DFT results

crystal; symmetry; system; theory; remark; result; experimental value
Ti3NiSi8; Cmmm; on the lattice of Co3NiSi8; PBEsol; -; "mean nearest-neighbor separation 2.224 Å; average distance from the Ti site to its 8 nearest neighbors 2.346 Å"; -
monoclinic ordered Ge1.5Si1.5N4; Pm; -0.5% strain applied along the [001] axis; rev-vdW-DF2; -; harmonic mean of the directional hole effective masses 1.245 m₀; -
orthorhombic hafnium(IV) silicate; Cmmm; (001) plane strained biaxially by -1.2%; PBE; without LO-TO splitting; top zone-centre optical mode 854 cm-1; unstrained HfSiO4 (I41/amd): highest zone-centre phonon = 1018 cm⁻¹ (Raman spectroscopy)
α-aluminium hydride; -; -2% strain applied along the [0001] axis; PBE; -; "strain energy 1.174 meV per atom; σ (uniaxial, tension positive) -2.043 GPa"; -
B-type yttrium(III) oxide; -; -; PW91; doubtful: it includes the strain energy of another functional's geometry; ΔE (vs. P-3m1 phase) -22.16 meV per atom; -
BiNbO4; P-4m2; -; PBEsol; without LO-TO splitting; top zone-centre optical mode 578 cm-1; BiNbO4 (Pnna): highest zone-centre phonon = 894 cm⁻¹ (powder, Raman scattering at room temperature)
rhombohedral ScGaAl2O6; R3; -; PBEsol; -; calculated band gap 4.25 eV; -
orthorhombic Cd4Zn3Se7; Imm2; -; Stillinger-Weber (force field); -; atomic volume 25.5 Å³ per atom; -